{"formula": "monoclinic Cd5HgS3TeSe2", "sg": "Cm, monoclinic", "xc": "r2SCAN+D3(BJ)", "calculated VBM–CBM gap [eV]": 0.63}
{"formula": "tetragonal Ti5MnRh4", "sg": "P4/mmm, tetragonal", "xc": "HSE", "calculated VBM–CBM gap [eV]": 0.00}
{"formula": "orthorhombic Sn2Pb2GeSTe4", "sg": "Imm2, orthorhombic", "case": "+1% biaxial strain parallel to (001)", "xc": "HSE06@PBE", "calculated VBM–CBM gap [eV]": 0.89}
{"formula": "monoclinic YSO", "sg": "Cm, monoclinic", "case": "Cm site ordering, fraction of unlike pairs = 82%", "xc": "DFT-LDA", "calculated VBM–CBM gap [eV]": 2.29}
{"formula": "orthorhombic Ni5Sn", "sg": "Cmmm, orthorhombic", "xc": "WC", "calculated VBM–CBM gap [eV]": 0.00}
{"formula": "tetragonal Ti3Ga2", "sg": "P4/mbm, tetragonal", "xc": "HSE", "calculated VBM–CBM gap [eV]": 0.00}
{"formula": "La2YScO6", "sg": "P-6m2", "case": "-3% uniaxial strain along [0001]", "xc": "rSCAN", "calculated VBM–CBM gap [eV]": 2.10}
{"formula": "YHf2Al4", "sg": "I4/mmm", "case": "-1.6% biaxial strain in the (001) plane", "xc": "HSE", "calculated VBM–CBM gap [eV]": 0.00}
{"formula": "CoPt3", "sg": "P4/mmm", "xc": "PBEsol+SOC", "calculated VBM–CBM gap [eV]": 0.00}
{"formula": "rhombohedral OsTlBr6", "sg": "R-3m, rhombohedral", "case": "ε_[11-20] = +0.75%, uniaxial", "xc": "GGA-PBEsol", "calculated VBM–CBM gap [eV]": 0.39}
{"formula": "orthorhombic Cd3Be2Se4Te", "sg": "Imm2, orthorhombic", "xc": "DFT-LDA", "calculated VBM–CBM gap [eV]": 0.51}
{"formula": "SnIn2GeP4", "sg": "Fmm2", "case": "-3% biaxial strain in the (001) plane", "xc": "DFT-LDA", "calculated VBM–CBM gap [eV]": 0.00}
{"formula": "orthorhombic CrBr2", "sg": "Cmc2_1, orthorhombic", "xc": "r²SCAN", "remark": "not the ground state", "calculated VBM–CBM gap [eV]": 0.95}
{"formula": "trigonal Y2Au4In3", "sg": "P-3m1, trigonal", "xc": "HSEsol", "calculated VBM–CBM gap [eV]": 0.00}
{"formula": "Au3Ga3Se4Te2", "case": "isolated sheet, lattice fixed to that of In3Ga3Se4Te2", "xc": "r²SCAN", "calculated VBM–CBM gap [eV]": 0.00}
{"formula": "hexagonal Sr2Ag2PSb", "sg": "P-6m2, hexagonal", "case": "external pressure of 1.5 GPa", "xc": "r²SCAN", "remark": "doubtful: the gap is so narrow that the bands may be crossed or inverted", "calculated VBM–CBM gap [eV]": 0.03}
{"formula": "cubic Cs2LiYI6", "sg": "Fm-3m, cubic", "case": "ε_[110] = +1%, uniaxial", "xc": "B1WC", "calculated VBM–CBM gap [eV]": 3.99}
{"formula": "cubic Ti4Co3IrP4", "sg": "P-43m, cubic", "xc": "RS-DDH", "calculated VBM–CBM gap [eV]": 1.35}
{"formula": "hexagonal GaTe", "case": "external pressure of 8 GPa", "xc": "r2SCAN+D3(BJ)", "calculated VBM–CBM gap [eV]": 0.00, "measured": "GaTe (P63/mmc): smallest direct gap 1.45 eV (film, optical transmission)"}
{"formula": "Rb2MnBr4", "sg": "Fmmm", "case": "-2% uniaxial strain along [001]", "xc": "HSE", "calculated VBM–CBM gap [eV]": 4.47}
{"formula": "trigonal La3LuSc2O9", "sg": "P3m1, trigonal", "xc": "MS0", "calculated VBM–CBM gap [eV]": 3.48}
{"formula": "tetragonal Bi2Se3", "sg": "P-42_1c, tetragonal", "xc": "r²SCAN", "calculated VBM–CBM gap [eV]": 1.07, "measured": "Bi2Se3 (rhombohedral alpha, R-3m): band gap 0.35 eV"}
{"formula": "CdF2", "sg": "Pnma", "xc": "HSE", "calculated VBM–CBM gap [eV]": 4.99, "measured": "CdF2 (cubic fluorite, Fm-3m): band gap 8.0 eV"}
{"formula": "HgP2", "sg": "P63/mmc", "xc": "r2SCAN+D3(BJ)", "calculated VBM–CBM gap [eV]": 0.38}
{"formula": "hexagonal Ba2CuAgSb2", "sg": "P-6m2, hexagonal", "case": "under uniaxial strain of +2% in the [11-20] direction, other dimensions fixed", "xc": "GGA-PBEsol", "calculated VBM–CBM gap [eV]": 0.00}
{"formula": "monoclinic Nb2Re2S7Te", "sg": "Pm, monoclinic", "case": "ε_[010] = +1.5%, uniaxial", "xc": "HLE17", "calculated VBM–CBM gap [eV]": 0.23}
{"formula": "Ag3NO3Se", "sg": "R3c", "case": "+1.5% uniaxial strain along [1-100], other dimensions held", "xc": "M06-SX", "calculated VBM–CBM gap [eV]": 2.17}
{"formula": "hexagonal Mo3Se4Te2", "sg": "P-6m2, hexagonal", "xc": "HSEsol", "calculated VBM–CBM gap [eV]": 0.92}
{"formula": "tetragonal Sc3Pd2Hg", "sg": "P4/mmm, tetragonal", "xc": "BEEF-vdW", "calculated VBM–CBM gap [eV]": 0.00}
{"formula": "tetragonal MgSc3Ni2", "sg": "P4/mmm, tetragonal", "xc": "LDA (VWN)", "calculated VBM–CBM gap [eV]": 0.00}
{"formula": "monoclinic Se", "sg": "C2/c, monoclinic", "case": "(001) plane strained biaxially by +1%, remaining dimensions unchanged", "xc": "HSE06+D3(BJ)", "calculated VBM–CBM gap [eV]": 1.81, "measured": "unstrained Se (grey selenium): band gap 1.8 eV (300 K)"}
{"formula": "hexagonal Sb2O3", "sg": "P6_3mc, hexagonal", "case": "external pressure of 12 GPa", "xc": "SOGGA11-X", "calculated VBM–CBM gap [eV]": 2.96, "measured": "Sb2O3 (senarmontite, Fd-3m) at ambient pressure: band gap 4.2 eV"}